First-principles data

Compound  Symmetry  System  Method  Result  expt.
Mg2Ag5Sn  Pbam  -  r²SCAN  modulus of rigidity 21 GPa; elastic modulus (E) 58 GPa  -
BaSr7Ti8O24  Pm-3m  -  r²SCAN  magnetic moment per atom 0.00 μ_B/atom  -
La2O2(O2)  C2/m  -  HSE06  magnetic moment per atom 0.00 μ_B/atom  -
rhombohedral Sc2C3N6  R-3c, rhombohedral  (01-12) surface  r²SCAN  surface formation energy 0.55 J m-2  -
triclinic K3GeO3NH2  P-1, triclinic  -  r²SCAN  mass density 2.86 g cm⁻³; formation energy with respect to competing phases -16 meV/atom; atomization energy per atom 3.80 eV atom⁻¹  -
orthorhombic In2Co  Fddd, orthorhombic  -  GGA-PBEsol  magnetic moment per atom 0.00 μ_B/atom  -
defect chalcopyrite Al2CdSe4  -  -  HSE06  calculated direct band gap 3.13 eV; calculated band gap with SOC 3.00 eV  band gap 3.08 eV (13 K, optical energy gap), band gap 3.07 eV (single crystal, 85 K, transmittance and reflectance)
orthorhombic Al3Co5  Cmmm, orthorhombic  -  r²SCAN  formation enthalpy -0.38 eV atom⁻¹  -
cubic Pd3SmS4  Pm-3n, cubic  (111) surface  r²SCAN  workfunction 4.62 eV  -
rhombohedral WSc6O12  R-3, rhombohedral  -  HSE06  optical permittivity ε_opt 4.40; lowest Γ-point optical vibrational wavenumber 135 cm-1; maximum zone-center phonon frequency with LO-TO splitting 859 cm-1  -
cubic SnIn31N32  Pm-3m, cubic  -  r²SCAN  mass density 8.45 g cm⁻³; formation energy with respect to competing phases 176 meV/atom; atomization energy per atom 3.53 eV atom⁻¹; density of states at the Fermi level 0.04 per eV per atom  -
monoclinic GaIrLa2  P21/m, monoclinic  -  r²SCAN  modulus of rigidity 19 GPa; elastic modulus (E) 51 GPa  -